HSE06 hybrid DFT predicts that K3Sc3Se2STe3 [Cm] (+1.6% uniaxial strain along [100], other dimensions held) has a calculated smallest direct gap of 2.325 eV. MVS gives ordered Sn₀.₂₅Ge₀.₇₅S₂ [P-4] a calculated band gap of 3.27 eV. HSE06 hybrid DFT predicts that In₄BAs₄Sb [R3m] (remark: doubtful) has a calculated smallest direct gap of 0.306 eV. GGA-PBEsol gives the terbium manganese cobalt silicide TbMnCoSi₂ [I-4m2] a magnetic moment of 1.47 μB/atom. r2SCAN meta-GGA gives Ga₇NSb₆ [I-4m2] a formation energy of -0.06 eV/atom. HSE06 hybrid DFT gives the lead cadmium tin sulfide Pb₃CdSnS₅ [R3m] a calculated smallest direct gap of 0.786 eV. DFT-LDA predicts that WTiS₂Te₂ [P-6m2] (uniaxial [11-20] strain of +1%) has a magnetic moment of 0.03 μB/atom. GGA-PBEsol predicts that TiCrNiAl [F-43m] (+2.4% uniaxial strain along [001]) has a lowest optical phonon at the zone centre (negative if imaginary) of 210.7 cm⁻¹. PET-OMat-S (machine-learned potential) predicts that Hf2Nb2In [I4/mmm] has a volume of 20.5 Å³/atom. rev-vdW-DF2 gives Sc2InAlN4 [R3m] a calculated smallest direct gap of 1.615 eV. r2SCAN meta-GGA predicts that Ca2MgZnGa4Al2 [C222] has a density of states within about 0.4 eV of the Fermi level of 0.219 states/eV per atom, a highest zone-centre vibration of the computed cell of 318.7 cm⁻¹ and an energy of mixing from CaMgGa2Al and CaZnGa2Al in the I-4m2 structure of 5.968 meV/atom. DD-PBE0 predicts that CaNa2SiSTe3 [Cm] has a calculated band gap of 2.06 eV. MACE-MPA-0 (machine-learned potential) predicts that the calcium rhodium cobalt phosphide CaRhCoP₂ [I-4m2] (sheared by +1.5% between the [110] and [001] axes) has a lowest optical phonon at the zone centre (negative if imaginary) of 115.1 cm⁻¹. HSE06 hybrid DFT gives AlGaCdSTeSe₂ [P1] (remark: doubtful: it includes the strain energy of another functional's geometry) an energy of mixing from CdGaAlSSe3 and CdGaAlSTe3 in the P1 structure of 7.310 meV/atom. DFT-LDA predicts that Mg₂Cd₂S₃Se [Amm2] has a volume of 24.2 Å³/atom. SG4 predicts that intermetallic V₂WTi [Fm-3m] (P = 3 GPa) has a calculated band gap of 0.00 eV. GGA-PBEsol gives intermetallic Nb₃Mo₂Rh [P4/mmm] a density of states within about 0.2 eV of the Fermi level of 0.689 states/eV per atom, a shear modulus (Hill average) of 74.62 GPa, a Young's modulus (Hill average) of 202.3 GPa, an elastic constant C11 of 387.4 GPa, an elastic constant C12 of 173.6 GPa and an elastic constant C13 of 143.3 GPa. r2SCAN meta-GGA predicts that intermetallic Mo₆RuNi [Pm-3] has a volume of 14.8 Å³/atom. MACE-MPA-0 (machine-learned potential) predicts that the calcium tin antimonide Ca₂SnSb₂ [Immm] has a shear modulus (Hill average) of 20.59 GPa, a Young's modulus (Hill average) of 52.66 GPa, a Poisson's ratio (Hill average) of 0.279, a longitudinal speed of sound in a polycrystal of 3.676 km/s, a transverse speed of sound in a polycrystal of 2.037 km/s and an elastic Debye temperature of 218.4 K. PET-MAD-S 1.6 (machine-learned potential) predicts that WS (tungsten monosulfide) [I4₁md] (lattice parameters set to NbS values) (remark: without LO-TO splitting) has a highest zone-center phonon of 322 cm-1. MACE-MPA-0 (machine-learned potential) predicts that LuPO₄ (lutetium phosphate) [P4/nbm] has a lowest optical phonon at the zone centre (negative if imaginary) of 98.02 cm⁻¹. HSE06 hybrid DFT gives intermetallic AuNi₂Zn [I-4m2] a volume of 12.9 Å³/atom. Stillinger-Weber (force field) predicts that hexagonal cadmium sulfide (uniaxial [1-100] strain of +0.5%) has an energy relative to the unstrained cell of 0.203 meV/atom and a uniaxial stress, positive in tension of 0.523 GPa. HSE06 hybrid DFT gives GeSnO4 [Pmmm] a calculated band gap of 2.74 eV. r2SCAN meta-GGA predicts that intermetallic Ag₃AuSn₂ [P-3m1] has a volume of 20.1 Å³/atom. DFT-LDA gives the strontium gold antimonide Sr₂AuSb [Amm2] (remark: without LO-TO splitting) a highest zone-center phonon of 153 cm-1. PET-OMat-S (machine-learned potential) gives the palladium ruthenium silicide PdRu₇Si₄ [I-42m] (lattice parameters set to PdPt₇Si₄ values) a lowest optical phonon at the zone centre (negative if imaginary) of 98.48 cm⁻¹. BEEF-vdW gives NiAs-type aluminum arsenide [P6₃/mmc] a volume of 18.7 Å³/atom. Measurements on AlAs (F-43m) find a volume of 22.67 Å³/atom (diffraction). GGA-PBEsol gives In4GaAsBi4 [Imm2] a formation energy of 0.03 eV/atom. HSE06 hybrid DFT predicts that InGa4P2As3 [R3m] has a calculated band gap of 1.41 eV. HSE06 hybrid DFT predicts that intermetallic TaNb₂Au₃ [P4/mmm] has a calculated band gap of 0.00 eV. DFT-LDA gives Pt2Ge [I4/mmm] (on the lattice of Pt2Si) a density of states within about 0.2 eV of the Fermi level of 0.256 states/eV per atom and a mean Fermi velocity of 10.22 10⁵ m/s.